PET-OMat-S+D3(BJ) (machine-learned potential) run on HfSSe in P2/m finished: volume per atom = 23.0 Å³/atom
DFT (PBE) run on intermetallic Co2Al13Pb in Amm2 finished: volume per atom = 16.5 Å³/atom
PET-MAD-S 1.6 (machine-learned potential) run on ordered Ga0.5Al0.5N in P3m1, (0001)-plane biaxial strain: -1% finished: volume per atom = 10.7 Å³/atom
DFT (PBE) run on intermetallic TiTaRu4 in F-43m finished: volume per atom = 15.5 Å³/atom
SevenNet-l3i5 (machine-learned potential) run on PbZrO3 in Amm2 finished: volume per atom = 15.2 Å³/atom; vs observed: volume = 14.36 Å³/atom (diffraction)
SevenNet-l3i5 (machine-learned potential) run on stannite-type Cu2FeSnSe4 finished: volume per atom = 23.5 Å³/atom
Stillinger-Weber (force field) run on ordered Hg0.5Zn0.5S in P3m1, 2 GPa finished: volume per atom = 21.8 Å³/atom
PET-OMAD-S+D3(BJ) (machine-learned potential) run on ScVAs2Br2 in Pm, under uniaxial strain of +1.5% in the [010] direction finished: volume per atom = 21.0 Å³/atom
PET-OMAD-S (machine-learned potential) run on ordered Hf0.25Ti0.75N in R-3m finished: volume per atom = 9.8 Å³/atom
DFT-LDA run on rutile-type TaO2 finished: volume per atom = 11.4 Å³/atom; vs observed: TaO2 (I41/a): volume = 11.31 Å³/atom (diffraction)
r2SCAN meta-GGA run on ZnSc2GeO6 in P-6m2 finished: volume per atom = 11.4 Å³/atom
DFT (PBE) run on delafossite YCuO2 in R-3m, under uniaxial strain of -0.5% in the [0001] direction finished: volume per atom = 15.8 Å³/atom